formula; symmetry; case; theory; remark; result; experimental value
tetragonal Ba3Pd4Au4; I-42m; -; HSE; doubtful: the average over energy may be far from the value at the Fermi level itself, and can even change the other way; density of states within about 0.4 eV of the Fermi energy 0.130 states/eV per atom; -
TiN3Cl3; P-1; O substituting for Cl (site 3 of 3), 8.33% O; MGGAC; -; "theoretical maximum bandgap in the neighbourhood of the Fermi energy 1.523 eV; theoretical gap between the highest occupied and lowest unoccupied levels 1.256 eV"; -
triclinic Sc3S4; P-1; Br replacing S (5-fold site), sublattice concentration 1/16; GGA-PBEsol; -; substitutional energy 1.1 eV; -
monoclinic NbTeSeI2; C2/m; 2D form, 1-layer slab; MACE-MPA-0+D3(BJ) (machine-learned potential); -; energy of cleavage 0.4 J m-2; -
monoclinic Zr2WPdSi4; Pm; -; SevenNet-0 (machine-learned potential); doubtful: it relaxed to a cell whose proportions differ from the given one's by over 8%; average volume per atom 16 Å³ per atom; -
Hf3ZrTi2Ge3; Amm2; -; MACE-MPA-0 (machine-learned potential); -; bulk elastic modulus 146 GPa; -
rhombohedral VSn3S8; R-3m; neutral antisite S on the Sn sublattice, 24-atom host supercell; r²SCAN; -; "density of states within about 0.4 eV of the Fermi energy 0.144 states/eV per atom; spin polarisation of the electronic states near the Fermi level 43.49 %; net μ_spin per cell 2 μ_B; maximum local spin moment 1.680 μ_B"; -
epsilon-MoO3; -; -; GW (G0W0 from r2SCAN); -; "theoretical maximum bandgap in the neighbourhood of the Fermi energy 3.512 eV; theoretical gap between the highest occupied and lowest unoccupied levels 3.512 eV"; MoO3 (orthorhombic alpha-MoO3, Pnma): band gap 3.2 eV
palmierite-type Ba3V2O8; -; -; evGW0@r2SCAN; -; "theoretical maximum bandgap in the neighbourhood of the Fermi energy 6.868 eV; theoretical gap between the highest occupied and lowest unoccupied levels 6.868 eV"; optical gap 4.0 eV (rhombohedral, fundamental absorption boundary, optical absorption)
tetragonal Sc2AgAl2; P4/mbm; -; r2SCAN+SOC; -; density of states within about 0.4 eV of the Fermi energy 0.658 states/eV per atom; -
tetragonal BaCaAsF(101) surface; P4/nmm; 8.4 Å thick film; SevenNet-l3i5+D3(BJ) (machine-learned potential); doubtful: the cells may differ in a second way, such as a distortion that only some of them made, so their differences needn't come from the stated change; surface energy 0.5 J m-2; -
Cs2PtH4; P42/mnm; -; GW (G0W0 from r2SCAN); -; "theoretical maximum bandgap in the neighbourhood of the Fermi energy 5.111 eV; theoretical gap between the highest occupied and lowest unoccupied levels 5.111 eV"; -